First-principles data

| Crystal | Space group | lab value | Functional | Result |
|---|---|---|---|---|
| FePd6Te | P4/mmm | - | r²SCAN | magnetisation 0.42 T; spin polarisation at Fermi level -50 % |
| TaSe2 | #186 | TaSe2 (P63/mmc): volume = 21.67 Å³/atom (diffraction) | r2SCAN+rVV10 | volume 22.3 Å³/atom |
| NaPuI4 | C2/m | - | r2SCAN+rVV10 | electrons per atom (filled shells, Pu 6d) 2.0; electrons per atom (filled shells, Pu 5f) 5.3; band centre from the valence band top (filled shells, Pu 5f) -0.56 eV; electrons per atom (filled shells, I 5p) 5.3; band centre from the valence band top (filled shells, I 5p) -1.92 eV |
| NiP2O6 | C2/c | - | r2SCAN+U | distance to the next valence band of its spin 0.03 eV |
| Ti4CrBi2 | #140 | - | r²SCAN | electrons per atom (filled shells, Bi 6p) 3.8; band centre from the Fermi level (filled shells, Bi 6p) -2.78 eV |
| Tl3Ba2PaS6 | #12 | - | r2SCAN+rVV10 shifted to the HSE06 gap | refractive index at long wavelengths 2.43; electronic permittivity 5.92; refractive index at 589 nm 2.59; birefringence at long wavelengths 0.065; birefringence at 589 nm 0.092; Abbe number 11 |
| Ca2CuZn3Al4 | #115 | - | r²SCAN | nearest neighbours (Cu–Al) 2.49 Å; nearest neighbours (Zn–Al) 2.49 Å; nearest neighbours (Ca–Zn) 3.20 Å |
| PtAu3Zn8 | #69 | - | r²SCAN | interband ε2 (3 eV) 5.8; interband ε2 (5 eV) 4.4 |
| MgCu6Si2 | #123 | - | r²SCAN | electrons per atom (filled shells, Cu 3d) 9.8; band centre from the Fermi level (filled shells, Cu 3d) -3.39 eV; electrons per atom (filled shells, Si 3p) 3.6; band centre from the Fermi level (filled shells, Si 3p) -3.95 eV |
| NaAc4Co3O12 | Im-3 | - | r2SCAN+U | states at the Fermi level 0.088 per eV per atom |
| ZnNb6S8 | #147 | - | r²SCAN | colour CIELAB (L*) 72; colour CIELAB (a*) -3; colour CIELAB (b*) 0.00; colour CIELAB (C*) 3 |
| Fr2KYF6 | #225 | - | r2SCAN with spin–orbit coupling | valence spin splitting 0.00 meV; valence spin splitting coefficient α 0.00 eV Å; conduction spin splitting 0.00 meV; conduction spin splitting coefficient α 0.00 eV Å |
| Tl2CuSbS4 | #82 | - | r2SCAN+rVV10 shifted to the HSE06 gap | refractive index at 589 nm (across c) 3.76; refractive index at 589 nm (along c) 3.52 |
| K3SeF | #221 | - | r2SCAN+rVV10 | mean Bader charge (K) 0.81 e; mean Bader charge (Se) -1.55 e; mean Bader charge (F) -0.87 e |
| Pd3Te2Se6 | #148 | - | HSE06 | calculated band gap 0.00 eV |
| Sc2MgPd4Ga | #166 | - | r²SCAN | wavelength (dip in reflectance) 460 nm; reflectance (dip in reflectance) 33 % |